DFT results

When ordered Mo0.5W0.5S3 in C2/m is calculated with DFT-PBEsol, the volume per atom is 18.7 Å³ per atom. We ran DFT-r2SCAN on ordered In0.2Al0.8As0.4P0.6 in R3m and found that its volume per atom is 22.5 Å³ per atom. We ran HSE03 on L12 TiAl3 in Pm-3m (-0.5% biaxial strain in the (001) plane) and found that its calculated E_gap is 0.00 eV. When unstrained TiAl3 (phase not stated) is measured, the band gap is 0 eV (metallic, no gap). We ran DFT-HSE06 on Ca2Sn3Al in Cm and found that its calculated E_gap is 0.00 eV. We ran HISS+SOC on ZnInGaSnN4 in Pm and found that its calculated E_gap is 1.51 eV. We ran DFT (LDA) on AuCuF6 in R-3 (remark: doubtful: the gap is so narrow that the bands may be crossed or inverted) and found that its calculated smallest direct gap is 0.172 eV. When Ga3AlP2Sb2 in P3m1 is calculated with DFT-PBEsol, the lowest ω_opt(Γ) (< 0 if imaginary) is 37.19 1/cm. We ran DFT-HSE06 on K5AuBr4 in C2/m (in the unit cell of K5AuCl4) and found that its calculated E_gap is 4.01 eV. We ran PET-MAD-S 1.6 (machine-learned potential) on Be4HgS5 in R3m and found that its bulk modulus is 83 GPa. When NiAs-type PtSn ((0001) biaxial strain, ε = -0.75%) is calculated with DFT-HSE06, the electronic density of states near the Fermi level (within about 0.2 eV) is 0.298 states/eV per atom, the average electron speed at the Fermi level is 12.65 10⁵ m/s, the elastic strain energy is 2.188 meV/atom and the avg. in-plane stress (+ = tension) is -2.097 GPa. When B3 aluminum antimonide (uniaxially strained by +1% along [110]) is calculated with DFT-PBEsol (remark: without LO-TO splitting), the highest Γ-point phonon frequency is 311 1/cm. When unstrained AlSb (F-43m) is measured, the highest zone-centre phonon is 319 cm⁻¹ (infrared reststrahlen reflectivity). When Ti3Sn in I4/mmm is calculated with DFT (LDA), the volume per atom is 17.0 Å³ per atom. When Ta2NbRu in P4/mmm ((100) biaxial strain, ε = -0.75%) is calculated with DFT-r2SCAN, the lowest ω_opt(Γ) (< 0 if imaginary) is 123.1 1/cm. When MgIr3 in Imm2 is calculated with DFT-r2SCAN, the unit cell dimension a is 2.749 Å, the cell parameter along the b axis is 8.801 Å, the cell length c is 4.757 Å, the density is 17.34 g cm⁻³, the average nearest-neighbor distance ⟨dNN⟩ is 2.661 Å and the shortest Ir–neighbor distance in the first coordination shell is 2.653 Å. When TiRu3O8 in Immm is calculated with r2SCAN-L, the electronic density of states near the Fermi level (within about 0.4 eV) is 0.625 states/eV per atom. When ordered Mg0.2Hg0.4Zn0.4Te in Imm2 is calculated with DFT-r2SCAN, the lowest ω_opt(Γ) (< 0 if imaginary) is 15.32 1/cm. When La5YO9 in P31m is calculated with SevenNet-0 (machine-learned potential), the volume per atom is 16.2 Å³ per atom. When TiMoIr3Co3 in P-4m2 is calculated with SevenNet-0 (machine-learned potential), the volume per atom is 13.3 Å³ per atom. We ran vdW-DF3-opt2 on GaAl6As7 in R3m and found that its ΔEf is -0.51 eV per atom. We ran rev-vdW-DF2 on HfPt2S5Se in P3m1 and found that its volume per atom is 20.4 Å³ per atom. We ran DFT-HSE06 on MgYScHfO6 in R3 and found that its highest Gamma-point phonon wavenumber of the calculated cell is 676.9 1/cm and its mixing energy relative to MgY2HfO6 and MgSc2HfO6 in the R3 structure is 15.93 meV/atom. When SnGeSi4 in I-4m2 is calculated with GAM, the bulk modulus is 75 GPa. We ran SevenNet-0 (machine-learned potential) on Pd4CuGaAs in P4/mmm and found that its VRH shear modulus G is 28.30 GPa, its VRH-averaged elastic modulus E is 79.56 GPa, its elastic stiffness constant C11 is 171.5 GPa, its elastic stiffness constant C12 is 116.4 GPa, its elastic stiffness constant C13 is 130.4 GPa and its elastic stiffness constant C33 is 168.6 GPa. We ran rVV10 on ordered Hf0.2Zr0.8S0.6Se1.4 in P3m1 (uniaxially strained by +2% along [11-20]) and found that its elastic strain energy is 3.199 meV/atom and its tension-positive uniaxial stress is 2.015 GPa. When LaMgAg2In2 in P-3m1 is calculated with HISS (remark: without LO-TO splitting), the highest Γ-point phonon frequency is 188 1/cm. We ran DFT-HSE06 on YAgAu2 in I4/mmm and found that its electronic density of states near the Fermi level (within about 0.2 eV) is 0.440 states/eV per atom and its average electron speed at the Fermi level is 8.324 10⁵ m/s. We ran OFR2 on Ag2Au2SnSb in P4mm and found that its electronic density of states near the Fermi level (within about 0.2 eV) is 0.312 states/eV per atom. We ran DFT-HSE06 on TiIrBi in F-43m and found that its calculated smallest direct gap is 1.451 eV and its hole effective mass mh* harmonically averaged over directions is 0.401 mₑ. We ran rVV10 on SrKTlO2 in C2/m and found that its bulk modulus is 37 GPa. When Ti4PtLi in P4/mmm (-1.6% biaxial strain in the (110) plane) is calculated with PET-OMat-S (machine-learned potential), the volume per atom is 16.6 Å³ per atom. When BeZn3Te4 in P-4m2 ((100) biaxial strain, ε = -2.4%) is calculated with DD-RSH-CAM+SOC, the calculated smallest direct gap is 2.324 eV. When PbGe5 in P-4m2 is calculated with DFT-r2SCAN, the electronic density of states near the Fermi level (within about 0.4 eV) is 0.101 states/eV per atom.